r2SCAN meta-GGA run on CmF₃ (space group P6₃/mmc) finished: bulk modulus K = 136 GPa
r2SCAN meta-GGA run on Gd1 H4 Mo2 Nb3 (space group P4/mmm) finished: bulk modulus K = 171 GPa
DFT (PBE) run on Ni3 Sc2 Si4 (space group Cmce) finished: bulk modulus K = 146 GPa
r2SCAN meta-GGA run on Sc1 Si2 Yb2 (space group P4/mbm) finished: bulk modulus K = 69 GPa
r2SCAN meta-GGA run on Al1 C1 Sc1 (space group Cmcm) finished: bulk modulus K = 120 GPa
r2SCAN meta-GGA run on calcite-type ScBO₃ finished: bulk modulus K = 176 GPa [observed: bulk modulus = 166 GPa (synchrotron powder XRD in a diamond anvil cell at room temperature)]
r2SCAN meta-GGA run on Sc2Pt3In (space group P-3m1) finished: bulk modulus K = 147 GPa
r2SCAN+rVV10 run on pyrochroite Mn(OH)₂ finished: bulk modulus K = 58 GPa [observed: bulk modulus = 37 GPa (CdI2-type layered hydroxide, high-pressure powder XRD)]
r2SCAN+rVV10 run on Ac3 Cl1 I2 O3 (space group P2₁/m), ISPIN = 1 finished: bulk modulus K = 33 GPa
r2SCAN meta-GGA run on Zr2NiSiP (space group P63/mmc) finished: bulk modulus K = 154 GPa
r2SCAN meta-GGA run on Fe1 Ge1 Ni1 Si1 Y1 (space group Imm2) finished: bulk modulus K = 122 GPa
r2SCAN meta-GGA run on B1 N1 V3 (space group Cmcm) finished: bulk modulus K = 260 GPa
r2SCAN meta-GGA run on Lu2 O2 Te1 (space group I4/mmm) finished: bulk modulus K = 92 GPa
r2SCAN+rVV10 run on CsUNbO6 (space group P21/c) finished: bulk modulus K = 39 GPa
DFT (PBE) run on Ir2 V1 (space group Immm) finished: bulk modulus K = 299 GPa
r2SCAN meta-GGA run on Ag1 Au4 In1 Y2 (space group R-3m) finished: bulk modulus K = 101 GPa
r2SCAN meta-GGA run on P2 V3 Zr1 (space group Pmn2₁), ISPIN = 1 finished: bulk modulus K = 198 GPa
r2SCAN+rVV10 run on CsAgF3 (space group I4/mcm) finished: bulk modulus K = 52 GPa
r2SCAN+rVV10 run on O6 Re1 V1 (space group P1) finished: bulk modulus K = 62 GPa
r2SCAN+rVV10 run on RbF3 (space group R-3m) finished: bulk modulus K = 30 GPa
r2SCAN+rVV10 run on Al1 F4 Rb1 (space group P4/mmm) finished: bulk modulus K = 69 GPa
r2SCAN meta-GGA run on B4 Cr1 Ni3 (space group Pm) finished: bulk modulus K = 281 GPa
r2SCAN meta-GGA run on Br2 Cs1 F1 Ge1 (space group Cm) finished: bulk modulus K = 10 GPa
r2SCAN meta-GGA run on Ni3 Sc2 Si5 (space group Ibam) finished: bulk modulus K = 153 GPa
r2SCAN meta-GGA run on Al4 C4 Zr1 (space group P-3m1), ISPIN = 1 finished: bulk modulus K = 184 GPa
r2SCAN+rVV10 run on Ir3 Pa3 Sb4 (space group I-43d) finished: bulk modulus K = 155 GPa
r2SCAN+rVV10 run on Cr1 O8 Rb1 Ti3 (space group Cm) finished: bulk modulus K = 153 GPa
r2SCAN meta-GGA run on Cr2 Lu1 Na1 O8 (space group I-4m2) finished: bulk modulus K = 93 GPa
r2SCAN meta-GGA run on Ag1 Sc1 Sn1 (space group F-43m) finished: bulk modulus K = 67 GPa
r2SCAN meta-GGA run on Cu1 Sn1 Y1 (space group P6₃/mmc) finished: bulk modulus K = 77 GPa
r2SCAN meta-GGA run on W4P (space group P-4m2) finished: bulk modulus K = 295 GPa
r2SCAN meta-GGA run on ScIr3B (space group Pm-3m) finished: bulk modulus K = 257 GPa